With HSE, we obtain for Al2AsSb (P-4m2) (remark: without LO-TO splitting) a maximum zone-center phonon frequency (no LO-TO splitting) of 367 cm-1. Calculations on C40 CrSi₂ (P6₂22) ((0001) in-plane biaxial strain of -3%) with BLYP (remark: without LO-TO splitting) yield a maximum zone-center phonon frequency (no LO-TO splitting) of 443 cm-1. Experimentally, unstrained CrSi2 (P6422) has a highest zone-centre phonon of 456 cm⁻¹ (single crystal, 295 K, circularly polarised Raman).